Compound & Space group & Functional & Heat of formation [eV atom⁻¹] & expt. \\
\hline
AuAg2In & I4/mmm & PET-OMat-S (machine-learned potential) & -0.12 & - \\
Mg$_{2}$Y & I4$_{1}$/amd, tetragonal & SevenNet-0 (machine-learned potential) & -0.04 & Mg2Y (P63/mmc): formation enthalpy -36.01 kJ/mol (calorimetry) \\